First-principles data

luzonite-type In0.75Ga0.25As (P-43m) was studied in DFT-PBEsol, where its crystal density equals 5.527 g cm⁻³, its ⟨d_NN⟩ equals 2.540 Å, its a equals 5.986 Å and its mean As-site bond distance (CN = 4) equals 2.593 Å.
PdIn (Pm-3m) (-1.5% uniaxial strain along [001]) was studied in DFT-PBEsol, where its crystal density equals 10.73 g cm⁻³, its ⟨d_NN⟩ equals 2.812 Å, its minimum first-shell distance around Pd equals 2.812 Å, its distance from Pd to its farthest first-shell neighbor equals 2.812 Å and its ⟨ε_⊥⟩ equals 0.676 %.
Within DFT-PBE, ordered MgSe0.75S0.25 (Pm-3m) is found to have a crystal density of 3.781 g cm⁻³, a ⟨d_NN⟩ of 2.719 Å, an a of 5.438 Å and a mean Mg-site bond distance (CN = 6) of 2.719 Å.
MgS (P6_3mc) was studied in DFT-PBE, where its crystal density equals 2.030 g cm⁻³, its ⟨d_NN⟩ equals 2.463 Å, its a equals 4.036 Å, its cell length c equals 13.07 Å and its mean Mg-site bond distance (CN = 4) equals 2.465 Å. When MgS (Fm-3m) is measured, the density is 2.66 g/cm³ (calculated from X-ray cell).
CaF2-type CoSi2 (-1.5% isotropic strain within the (001) plane) was studied in DFT-PBE, where its crystal density equals 5.019 g cm⁻³, its ⟨d_NN⟩ equals 2.313 Å, its minimum first-shell distance around Si equals 2.313 Å, its distance from Si to its farthest first-shell neighbor equals 2.313 Å and its ε_⊥ (normal to the (001) plane) equals 2.063 %. As measured, unstrained CoSi2 (fluorite, Fm-3m) has a density of 4.94 g/cm³ (pycnometry).
Within DFT-PBE, Ba3HfPb2O9 (P4/mmm) is found to have a crystal density of 8.003 g cm⁻³, a ⟨d_NN⟩ of 2.308 Å, an a of 4.299 Å, a cell length c of 12.90 Å and a mean Pb-site bond distance (CN = 5) of 2.158 Å.
Sb3Al3P5As (P3m1) was studied in DFT-PBEsol, where its crystal density equals 3.722 g cm⁻³, its ⟨d_NN⟩ equals 2.465 Å, its a equals 3.857 Å, its cell length c equals 23.41 Å and its mean Sb-site bond distance (CN = 4) equals 2.782 Å.
Within DFT-PBEsol, NiCu2Al (R3m) is found to have a crystal density of 7.428 g cm⁻³, a ⟨d_NN⟩ of 2.472 Å, an a of 2.622 Å, a cell length c of 23.96 Å and a mean Ni-site bond distance (CN = 12) of 2.544 Å.
Within DFT-r2SCAN, monoclinic K2SnCl6 is found to have a crystal density of 2.672 g cm⁻³, a ⟨d_NN⟩ of 2.614 Å, an a of 7.066 Å, a b lattice parameter of 7.201 Å, a cell length c of 12.20 Å and a ∠(a, c) of the conventional cell of 124.9 deg. When it is measured, a = 6.983, b = 7.012 Å (40 K, neutron powder diffraction, on the paper's own axes). When K2SnCl6 (cubic, Fm-3m) is measured, the density is 2.71 g/cm³.
Within DFT-PBEsol, NbGe2 (I4/mmm) is found to have a crystal density of 8.260 g cm⁻³, a ⟨d_NN⟩ of 2.753 Å, an a of 3.362 Å, a cell length c of 8.474 Å and a mean Nb-site bond distance (CN = 10) of 2.772 Å. Measurements on NbGe2 (CrSi2 type, P6222) find a density of 8.2 g/cm³ (x-ray density).
Within DFT (LDA), HfNbCr2Al2C2 (P3m1) is found to have a crystal density of 7.398 g cm⁻³, a ⟨d_NN⟩ of 2.185 Å, an a of 2.989 Å, a cell length c of 13.16 Å and a mean Hf-site bond distance (CN = 3) of 2.200 Å.
Within DFT-PBE, SnOS (P2_13) (+2% [110] uniaxial strain) is found to have a crystal density of 5.633 g cm⁻³, a ⟨d_NN⟩ of 2.303 Å, a minimum first-shell distance around S of 2.626 Å, a distance from S to its farthest first-shell neighbor of 3.339 Å and a ⟨ε_⊥⟩ of -0.777 %. Measurements on unstrained SnOS (phase not stated) find a density of 5.31 g/cm³ (experimental, not X-ray).